FeNiB (space group Ima2); DFT (r2SCAN); DOS near EF (about ±0.2 eV) 0.529 states/eV per atom; spin polarisation of the electronic states near the Fermi level -58.37 %; maximum local spin moment 2.369 μ_B
MgGeO3 ilmenite; HSE06@PBE; calculated bandgap energy 6.05 eV; vs lab value: MgGeO3 (Pbca): optical gap 5.68 eV (polycrystal, 295 K, diffuse reflectance)